DFT results

Within rev-vdW-DF2, GaSCl [#156] is found to have an energy of formation of -1.00 eV per atom.

Hg3GeO4 [P1] was studied in DFT (LDA), where its calculated smallest direct gap equals 2.139 eV.

In2Al5GaTe4S4 [Cm] (+1.2% biaxial strain in the (100) plane) was studied in B3LYP, where its calculated band gap equals 1.18 eV.

Sc₅P₄S [#139] was studied in EV93, where its density of states within about 0.2 eV of the Fermi level equals 0.200 states/eV per atom.

YAl₂BP₄ [#44] was studied in N12, where its density of states within about 0.2 eV of the Fermi level equals 0.296 states/eV per atom.

Zr₂N₂O [#139] was studied in PBEsol+U, where its volume equals 17.6 Å³ per atom.

Within DFT-PBEsol, Cd2Mg4Se3Te3 [P3m1] is found to have a hole mass (harmonic mean over directions) of 0.337 m_e, a shear modulus (Hill average) of 13.52 GPa, a Young's modulus (Hill average) of 36.67 GPa, an elastic constant C11 of 64.93 GPa and an elastic constant C12 of 33.35 GPa.

Within DFT-HSE06, Ga₂Al₂Te₅Se [#1] is found to have an energy of formation of -0.55 eV per atom.

TiVRh [P2/c] was studied in DFT-r2SCAN, where its shortest distance from Ti to its first shell of neighbours equals 2.540 Å and its longest distance from Ti to its first shell of neighbours equals 3.274 Å.

C₆H₃Cl₃ [#15] (at a pressure of 1 GPa) was studied in r2SCAN+rVV10, where its mean electron mass equals 2.83 electron masses.

Within PET-OMat-S (machine-learned potential), Hf2Sc4CuAu [Pmmm] (+3% shear strain between [010] and [001]) is found to have an energy relative to the unstrained cell of 3.179 meV/atom and a shear stress of 1.629 GPa.

Within DFT-r2SCAN, ZrB₁₂ [#225] (-1.2% isotropic strain within the (111) plane) is found to have a lattice constant a of 7.339 Å, a density of 3.714 g/cm³, a mean distance to the nearest neighbour of 1.749 Å, a shortest distance from Zr to its first shell of neighbours of 2.715 Å, a longest distance from Zr to its first shell of neighbours of 2.736 Å and a strain normal to the (111) plane of 0.229 %. As measured, unstrained ZrB12 (cubic, Fm-3m) has a = 7.408 Å and a density of 3.63 g/cm³ (from X-rays).

TaCu [#221] was studied in AM05, where its reflectance at 589 nm equals 57.57 %, its refractive index at 589 nm equals 2.971, its extinction coefficient at 589 nm equals 3.498, its refractive index at 193 nm equals 1.640 and its extinction coefficient at 193 nm equals 2.238.

Ca₃SiO [#74] (-2% uniaxial deformation along [100]) was studied in DFT (LDA), where its calculated band gap equals 0.00 eV. In the lab, unstrained Ca3SiO (Imma) shows a band gap of 0.87 eV (powder, diffuse reflectance).

La₄As₂SSe₂ [#12] was studied in DFT-PBEsol, where its density of states within about 0.2 eV of the Fermi level equals 0.385 states/eV per atom.

FeNiSi [#194] was studied in DFT-PBEsol, where its elastic constant C13 equals 101.5 GPa, its elastic constant C33 equals 397.3 GPa, its elastic constant C44 equals 59.43 GPa, its largest spin moment on one atom equals 1.577 μB, its Poisson's ratio (Hill average) equals 0.362 and its longitudinal speed of sound in a polycrystal equals 6.290 km/s.